Calculated properties

| Compound | Space group | System | Method | Remark | Result | lab value |
|---|---|---|---|---|---|---|
| Pb2Sn4SSe5 | Cm | -1.5% uniaxial strain along [001] | r2SCAN | doubtful: the cell's symmetry or starting geometry may have kept it from a lower structure | lattice parameter a 22.22 Å; unit cell dimension b 4.278 Å; ρ 6.557 g/cm³; avg. NN distance rNN 2.867 Å; shortest S nearest-neighbour distance 2.697 Å; maximum first-shell S–neighbour separation r_max 3.219 Å | - |
| Hf2WTiO8 | Pm | - | PW91 | - | D(E) averaged from about 0.4 eV below to about 0.4 eV above EF 0.348 states/eV per atom; spin polarisation in the vicinity of the Fermi level 32.15 %; maximum local spin moment 0.341 μB | - |
| β-NaFeO2-type ZnGeN2 | - | -1% biaxial strain in the (001) plane | PBE+D3 | - | hole effective mass mh* harmonically averaged over directions 0.468 m_0; strain energy per atom 2.761 meV/atom; average in-plane stress (σxx + σyy)/2 (tensile > 0) -3.841 GPa | - |
| Na2MgSn | P63/mmc | -1.5% biaxial strain in the (0001) plane | PET-OMat-S (machine-learned potential) | - | strain energy per atom 3.100 meV/atom; average in-plane stress (σxx + σyy)/2 (tensile > 0) -1.226 GPa | - |
| K4SnTe4 | P-43m | - | PBE | doubtful | hole effective mass mh* harmonically averaged over directions 3.759 m_0 | - |
| zinc-blende ZnO | - | - | optB88-vdW+U | - | calculated smallest direct gap 1.862 eV | band gap = 3.27 eV (zinc blende) |
| CsAgF2 | P4/mmm | - | LDA | - | formation enthalpy -1.70 eV/atom | - |
| CdHgZn2S4 | P3m1 | +2% biaxial strain in the (0001) plane, other dimensions held | r2SCAN | - | avg. NN distance rNN 2.434 Å; shortest Zn nearest-neighbour distance 2.343 Å; maximum first-shell Zn–neighbour separation r_max 2.439 Å | - |
| RuAl2B6 | R-3m | - | MACE-MPA-0 (machine-learned potential) | - | K0 235 GPa | - |
| ordered GaSe0.5S0.5 | P63mc | - | PET-OMat-S+D3(BJ) (machine-learned potential) | - | cell volume per atom 23.0 A^3/atom | - |
| NbSiC2 | P63mc | - | PBEsol | - | elastic modulus C33 334.3 GPa; elastic modulus C44 63.43 GPa | - |
| FeB-type TiSi | Pnma | -0.5% uniaxial strain along [010] | PBEsol | - | frequency of the lowest Γ-point optical mode (negative values denote imaginary frequencies) 170.3 cm⁻¹ | - |
| zinc-blende InSb | - | +2% biaxial strain in the (111) plane, other dimensions held | PBE+D4 | without LO-TO splitting | top zone-centre optical mode 169 cm⁻¹ | unstrained InSb (F-43m): highest zone-centre phonon = 184.8 cm⁻¹ |
| MnTe | Cmcm | +3% biaxial strain in the (001) plane | PBEsol | - | D(E) averaged from about 0.4 eV below to about 0.4 eV above EF 0.616 states/eV per atom; maximum local spin moment 3.708 μB; strain energy per atom 9.650 meV/atom; average in-plane stress (σxx + σyy)/2 (tensile > 0) 2.537 GPa | unstrained MnTe (NiAs type, P63/mmc): ordered moment = 5 μB (for Mn) |
| Mo5RuAl2 | P-4m2 | +1.6% biaxial strain in the (110) plane | SevenNet-0 (machine-learned potential) | - | cell volume per atom 15.5 A^3/atom | - |
| AgHfS2 | R3m | - | revPBE | - | D(E) averaged from about 0.2 eV below to about 0.2 eV above EF 0.444 states/eV per atom; mean magnitude of the group velocity on the Fermi surface 4.639 10⁵ m/s | - |